First-principles data

Compound	Space group	experimental value	Method	Formation energy from the elements [eV per atom]
cubic VN	-	formation enthalpy -217.9 kJ/mol (298 K, Kubaschewski thermochemical tables)	optB88-vdW	-1.18
alpha-Cd3As2	No. 142	formation enthalpy -38.1 kJ/mol, or -0.079 eV/atom	OFR2	-0.13
Cr2GeC MAX phase	-	-	DFT (LDA)	-0.17
AlB2-type UB2	-	formation enthalpy -0.567 eV/atom (hexagonal)	DFT-PBEsol	-0.59
Cs2CuNbSe4	Fddd	-	AM05	-0.96
Pb2(VO)3(SeO3)5	No. 62	-	PBE+U	-1.63
La2Zr2O7	Fd-3m	formation enthalpy -4102 kJ/mol (powder, 298 K, high-temperature oxide melt drop solution calorimetry)	RPBE	-3.32
FeSO4	Pnma	FeSO4 (orthorhombic): formation enthalpy -928 kJ/mol, or -1.6 eV/atom	rev-vdW-DF2	-1.28
CsCl-type HoRh	-	formation enthalpy -174 kJ/mol (298 K, high temperature calorimetry)	DFT-PBEsol	-0.87
B2 ScIr	Pm-3m	formation enthalpy -180 kJ/mol (give or take 0.031, by direct synthesis calorimetry)	BEEF-vdW, with its ensemble's spread	-1.05
BeBr2	No. 72	formation enthalpy -356 kJ/mol (298 K)	MACE-MPA-0 (a learned potential that was trained on PBE), at its own relaxed structure and not DFT's	-1.05
EuF3	Pnma	formation enthalpy -1619 kJ/mol	revPBE+D3	-3.58